| Crystal | Space group | Case | observed | Theory | Remark | Result |
|---|---|---|---|---|---|---|
| TaCl3Br | C2/m | - | - | TASK | - | effective mass of electrons 2.47 mₑ |
| Sn8TeSe7 | Cm, no. 8 | - | - | r2SCAN+rVV10 | - | average Se-site bond length (3 nearest neighbors) 2.774 Å |
| Sn2Si11C | Imm2, no. 44 | - | - | DFT-LDA | doubtful: it includes the strain energy of another functional's geometry | enthalpy of formation 0.24 eV atom⁻¹ |
| C28H16N2 | C2/c, no. 15 | sheared by +3.6% between the [010] and [001] axes | - | HSE06+D3(BJ) | doubtful: the cell isn't fully relaxed | theoretical direct band gap 2.220 eV; E(ε) − E(0) 0.066 meV atom⁻¹; shear stress component 0.061 GPa |
| RuAsSe | P21, no. 4 | under biaxial strain of +3% in the (001) plane | - | B3LYP | - | theoretical band gap 2.04 eV |
| BaPO3 | Fm-3m | - | - | r2SCAN meta-GGA | - | theoretical band gap 1.26 eV |
| Mn4NiC2As | P-6m2 | - | - | r2SCAN meta-GGA | - | bulk modulus 140 GPa |
| SnMo2ZrSe8 | P2/m, no. 10 | - | - | DFT-LDA | - | theoretical band gap 0.00 eV |
| hexagonal dilithium peroxide | - | uniaxial [1-100] strain of +0.75% | - | r2SCAN meta-GGA | - | strong optical absorption onset E_onset at 10 μm⁻¹ 4.872 eV; reflectivity R(λ = 589 nm) 7.849 %; index of refraction at 589 nm 1.778; k (589 nm) 0.000; index of refraction at 193 nm 1.512; k (193 nm) 0.170 |
| carborundum (SiC) | P3m1, no. 156 | under biaxial strain of -2% in the (11-20) plane | unstrained SiC (R3m): volume = 10.36 Å³/atom (diffraction) | MACE-MPA-0 (machine-learned potential) | - | mean atomic volume 10.2 Å³ per atom |
| SnTi7 | I4/mmm, no. 139 | - | - | DFT (PBEsol) | - | density 5.504 g/cm^3; mean NN distance 2.694 Å; cell length a 4.668 Å; lattice parameter c 12.56 Å; mean distance between the Ti site and its first-shell neighbors 2.934 Å |
| NaInMoF6 | P312 | on the lattice of NaInTiF6 | - | r2SCAN meta-GGA | doubtful: the cell isn't fully relaxed | theoretical band gap 0.00 eV |
| Zn2HgPb2Te5 | R3m, no. 160 | - | - | DFT (PBEsol) | doubtful: the gap is so narrow that the bands may be inverted | reciprocal of the direction-averaged inverse hole effective mass 0.446 mₑ |
| AlInPAs | P3m1, no. 156 | - | - | HSE06 hybrid DFT | - | theoretical band gap 1.93 eV |
| Al2InScO6 | P-3m1, no. 164 | - | - | MACE-MPA-0 (machine-learned potential) | without LO-TO splitting | highest Γ-point phonon frequency 738 1/cm |
| TaYN2O | Pmc21, no. 26 | under 20 GPa pressure | - | SOGGA | - | mean atomic volume 11.3 Å³ per atom |
| Co2Zr2HfSc2 | P1, no. 1 | uniaxial [100] strain of +2% | - | DFT (PBEsol) | doubtful: the average over energy may be far from the value at the Fermi level itself, and can even change the other way | DOS near EF (about ±0.4 eV) 1.133 states/eV per atom |
| TiSn3SSe7 | Cm, no. 8 | - | - | r2SCAN+rVV10 | - | density 5.432 g/cm^3; mean NN distance 2.622 Å; cell length a 25.32 Å; lattice parameter b 3.744 Å; lattice parameter c 6.573 Å; lattice parameter β (conventional cell) 104.0 deg |
| Sn4AgAu2 | R-3m, no. 166 | - | - | rMS-RPBEl | - | DOS near EF (about ±0.2 eV) 0.396 states/eV per atom |
| V3PbC | Cmcm | at 16 GPa | - | DFT-LDA | - | DOS near EF (about ±0.2 eV) 0.686 states/eV per atom |
| Sr2GeO4 | Fddd | +0.8% uniaxial strain along [100] | - | r2SCAN meta-GGA | - | E(ε) − E(0) 0.322 meV atom⁻¹; uniaxial normal stress (compression negative) 0.970 GPa |
| InMgCl5 | Immm, no. 71 | - | - | MS0 | - | mean atomic volume 27.2 Å³ per atom |
| tetragonal RhTi | - | - | volume = 14.95 Å³/atom (diffraction) | TM | - | mean atomic volume 14.7 Å³ per atom |
| ZnSc6Se2 | P-62m, no. 189 | - | - | PET-OMat-S (machine-learned potential) | - | enthalpy of formation -0.73 eV atom⁻¹ |